At the hybrid DFT (HSE06) level, TlHCO2 (C2/c) shows a computed electronic band gap of 3.97 eV.

According to r²SCAN+rVV10, MoO3 (Ima2) has a computed electronic band gap of 2.33 eV. When MoO3 (Pnma) is measured, the band gap is 2.9 eV (crystalline).

At the hybrid DFT (HSE06) level, barium monoferrite (BaFe2S4) shows a computed electronic band gap of 2.36 eV.

At the GW (G₀W₀@r²SCAN) level, OSn (P21/c) (start: r²SCAN) shows a computed electronic band gap of 2.30 eV. Experimentally, OSn (P4/nmm) has a band gap of 0.7 eV (indirect, optical absorption).

At the DFT (r2SCAN) level, Cu3Li3Nb2S8 (I213) shows a computed electronic band gap of 2.13 eV.

According to hybrid DFT (HSE06), NbS2Br2 (C2/m) has a computed electronic band gap of 2.28 eV.

At the DFT (r2SCAN) level, ScMnB4 (Cmmm) shows a computed electronic band gap of 0.00 eV.

According to DFT (r2SCAN), Al3CuMg3Si2 (P-6) has a computed electronic band gap of 0.00 eV.

At the hybrid DFT (HSE06) level, CaBr2Cl4 (P2/m) shows a computed electronic band gap of 2.48 eV.

According to hybrid DFT (HSE06), Ba3OSi (R-3) has a computed electronic band gap of 0.00 eV. Measurements on Ba3OSi (orthorhombic inverse perovskite, Pnma) find a band gap of 0.62 eV (ceramic, 300 K, diffuse reflectance).

According to hybrid DFT (HSE06), AgAs2LiSr2 (P-6m2) has a computed electronic band gap of 1.01 eV.

At the r²SCAN+rVV10 level, F8SiSn2 (C2) shows a computed electronic band gap of 5.07 eV.

According to DFT (r2SCAN), GeO4Ti (Cmcm) has a computed electronic band gap of 1.91 eV.

According to DFT (r2SCAN), Ba2O5W (P4mm) has a computed electronic band gap of 3.53 eV. As measured, Ba2O5W (Pnma) has a band gap of 3.9 eV (powder, UV-vis diffuse reflectance).

At the DFT (r2SCAN) level, SiTi3 (P63/mmc) shows a computed electronic band gap of 0.00 eV.

At the DFT-PBE level, La3Ga (Cmcm) shows a computed electronic band gap of 0.00 eV. When La3Ga (Cu3Au type, Pm-3m) is measured, the band gap is 0 eV (a metal, no gap).

According to hybrid DFT (HSE06), AsBrSr (P21/m) has a computed electronic band gap of 0.00 eV.

According to DFT (r2SCAN), HLaLiSb (P3m1) has a computed electronic band gap of 1.44 eV.

At the r²SCAN+rVV10 level, Ag3Br3ClI (C2/m) shows a computed electronic band gap of 1.46 eV.

According to DFT (r2SCAN), AsFe2Mn (Fm-3m) has a computed electronic band gap of 0.00 eV.

At the hybrid DFT (HSE06) level, AsB3S3Se3 (Pa-3) shows a computed electronic band gap of 3.16 eV.

At the hybrid DFT (HSE06) level, AlO8TaTh2 (P2) shows a computed electronic band gap of 5.56 eV.

According to hybrid DFT (HSE06), AlH2N (P3m1) has a computed electronic band gap of 5.83 eV.

At the hybrid DFT (HSE06) level, CsP2PdTl (Cmcm) shows a computed electronic band gap of 1.03 eV.

At the hybrid DFT (HSE06) level, I6Ra2Sr (Immm) shows a computed electronic band gap of 4.43 eV.

According to DFT (r2SCAN), Ba7Hf6TiO21 (R-3) has a computed electronic band gap of 3.41 eV.

At the DD-RSH-CAM with spin-orbit coupling level, CsNaTe (P4/nmm) shows a computed electronic band gap of 3.52 eV.

According to hybrid DFT (HSE06), LaTe2Tl (R-3m) has a computed electronic band gap of 1.33 eV.

According to DFT (r2SCAN), MoTcZr8 (P4/m) has a computed electronic band gap of 0.00 eV.

At the hybrid DFT (HSE06) level, Cl2Cs2H6O6Te (P21/c) shows a computed electronic band gap of 5.21 eV.

At the hybrid DFT (HSE06) level, ClF (P21/c) shows a computed electronic band gap of 3.81 eV.

At the DFT (r2SCAN) level, tetragonal BaO3Ti (P4mm) shows a computed electronic band gap of 2.23 eV. Experimentally, BaO3Ti (P4mm) has a band gap of 3.2 eV (undoped).